Computed values

high-pressure rhombohedral Berthollet's salt / DD-RSH-CAM / calculated bandgap 9.81 eV [measured: KClO3 (P21/m): band gap 8.0 eV (reflection and photoemission yield spectra)]
Pt₂Ir₃P₂ (C2/m) / r²SCAN+rVV10 / calculated bandgap 0.00 eV
trigonal tripotassium sodium diselenate / DFT-HSE06 / calculated bandgap 5.96 eV
Mo₂YN₃ (P6̄2m) / DFT-r2SCAN / calculated bandgap 0.00 eV
BiBa₂RbTe (Pnma) / r²SCAN+rVV10 / calculated bandgap 1.18 eV
ferrous tantalate (FeTa₂O₆) (P1̄) / r²SCAN+U+rVV10 / calculated bandgap 2.54 eV
RuPoBr6 (P-1) / HSE06+D3 / calculated bandgap 0.88 eV
FeNi2Bi (C2/m) / r²SCAN+rVV10 / calculated bandgap 0.00 eV